{"compound": "B2 YbIn", "method": "LDA", "theoretical band gap [eV]": 0.00}
{"compound": "TaPt", "space_group": "P4/nmm, tetragonal", "system": "(110) surface plane, 7.1 Å thick film", "method": "HSE12s", "theoretical band gap [eV]": 0.00, "experiment": "bulk TaPt (phase not stated): band gap = 0 eV (a metal, no gap)"}
{"compound": "Ti3Ir2RhIn3", "space_group": "P-62m, hexagonal", "method": "PBEsol", "theoretical band gap [eV]": 0.00}
{"compound": "ordered MgTe0.75S0.25", "space_group": "Amm2, orthorhombic", "method": "HSE06", "theoretical band gap [eV]": 2.54}
{"compound": "TiCoNi4Al4", "space_group": "Cm, monoclinic", "system": "(010) surface plane, 6.1 Å thick film", "method": "HISS", "theoretical band gap [eV]": 0.00}
{"compound": "TiSnPt2Se8", "space_group": "Cm, monoclinic", "system": "two-dimensional structure, 1-layer", "method": "rVV10", "theoretical band gap [eV]": 0.48}
{"compound": "ordered GaP0.6As0.4", "space_group": "Cm, monoclinic", "system": "(010) surface plane, 5.9 Å thick film", "method": "PBEsol", "theoretical band gap [eV]": 0.23, "experiment": "bulk GaP0.6As0.4 (alloy, F-43m): band gap = 2.1 eV (300 K)"}
{"compound": "B2 barium monoselenide", "method": "MS2", "theoretical band gap [eV]": 1.45, "experiment": "BaSe (Fm-3m): band gap = 3.7 eV"}